Computed values

r2SCAN predicts that HfMnNi2Be2 in Cmmm has a volume of 11.9 Å3/atom.
r2SCAN+rVV10 predicts that Gd2SnI2 in P-3m1 has a volume of 36.0 Å3/atom.
r2SCAN predicts that Rb3MnO3 in C2/m has a volume of 19.9 Å3/atom.
r2SCAN+rVV10 gives Ba3TeS2 in P-3m1 a volume of 35.8 Å3/atom.
r2SCAN gives Tc4Al11 in P-1 a volume of 14.5 Å3/atom.
r2SCAN+rVV10 predicts that Rb2HfOF4 in C2/m has a volume of 17.2 Å3/atom.
r2SCAN gives TiWRu2 in Fm-3m (no spin) a volume of 14.7 Å3/atom.
PBEsol gives Ba2ZnWO6 in R-3m a volume of 13.7 Å3/atom. As measured, Ba2ZnWO6 (Fm-3m) has a volume of 13.37 Å³/atom (diffraction).